Simulation summary

CeCu3Mn4O12 (space group Im-3) was studied in a Pourbaix diagram (r2SCAN, with tabulated energies of ions and oxides), where its highest atomic fraction in aqueous or gaseous species (excluding O and H atoms) at pH 14 over the potential range 0.6 to 1.5 V equals 88 %, its PBR based on oxygen-containing solid products at the largest decomposition driving force (pH 14, 0.6 to 1.5 V) equals 0.2 and its maximum Pourbaix decomposition energy at pH 14 from 0.6 to 1.5 V equals 0.18 eV/atom. Co3 Ni3 O8 (space group R3̄m) was studied in a Pourbaix diagram (r2SCAN+U, with tabulated energies of ions and oxides), where its highest atomic fraction in aqueous or gaseous species (excluding O and H atoms) at pH 14 over the potential range 0.6 to 1.5 V equals 100 %, its PBR based on oxygen-containing solid products at the largest decomposition driving force (pH 14, 0.6 to 1.5 V) equals 0.0 and its maximum Pourbaix decomposition energy at pH 14 from 0.6 to 1.5 V equals 0.12 eV/atom. Ce1 Mn2 O6 (space group P3̄1m) was studied in a Pourbaix diagram (r2SCAN+U, with tabulated energies of ions and oxides), where its highest atomic fraction in aqueous or gaseous species (excluding O and H atoms) at pH 14 over the potential range 0.6 to 1.5 V equals 67 % and its PBR based on oxygen-containing solid products at the largest decomposition driving force (pH 14, 0.6 to 1.5 V) equals 0.4.